Calculated properties

## Na2MgPb in P63/mmc
DFT (PBE) results
enthalpy of formation: -0.15 eV/atom

## tetragonal Lu₂TaNbO₈ in I4̄m2, tetragonal
DFT (r2SCAN) results
enthalpy of formation: -3.37 eV/atom

## tetragonal Ta₂Se in P4/nmm, tetragonal
MACE-MPA-0 (machine-learned potential) results
enthalpy of formation: -0.46 eV/atom

## ScInO3 in R-3
DFT (LDA) results
enthalpy of formation: -2.86 eV/atom

## HfZr4TiN6 in Cm
r²SCAN+SOC results
remark: doubtful: it includes the strain energy of another functional's geometry
enthalpy of formation: -1.85 eV/atom

## MnP-type NiSi in Pnma
DFT (PBE) results
remark: doubtful: it includes the strain energy of another functional's geometry
enthalpy of formation: -0.46 eV/atom
expt.: formation enthalpy -86.3 kJ/mol

## monoclinic TaWS₄ in Cm, monoclinic
rev-vdW-DF2 results
enthalpy of formation: -1.17 eV/atom

## WC-type WN
DFT (PBEsol) results
enthalpy of formation: -0.30 eV/atom
expt.: formation enthalpy -24.5 kJ/mol (δ, WC-type, 298 K)

## CaZnBiF in P4/nmm
r²SCAN+SOC results
remark: doubtful: it includes the strain energy of another functional's geometry
enthalpy of formation: -1.75 eV/atom

## Al2AsBi in P3m1
LAK results
remark: doubtful: it includes the strain energy of another functional's geometry
enthalpy of formation: -0.14 eV/atom

## IrTeSe in Cm
DFT (r2SCAN) results
enthalpy of formation: -0.36 eV/atom

## tetragonal AgAu in P4/mmm, tetragonal
PET-OMAD-S (machine-learned potential) results
enthalpy of formation: -0.06 eV/atom
expt.: Ag0.5Au0.5 (alloy, Fm-3m): formation enthalpy -0.95 kcal/mol (solid solution)